* SiSn (P63/mmc): LDA atomic volume 21.4 A^3/atom
* LaLiO2 (P4/mmm): MACE-MPA-0+D3(BJ) (machine-learned potential) atomic volume 12.8 A^3/atom
* MoWS3Se (P3m1): GFN1-xTB (tight binding) atomic volume 17.7 A^3/atom
* L12 GaPt3: PBE atomic volume 15.3 A^3/atom; vs expt.: GaPt3 (P4/mbm): volume = 14.76 Å³/atom (diffraction)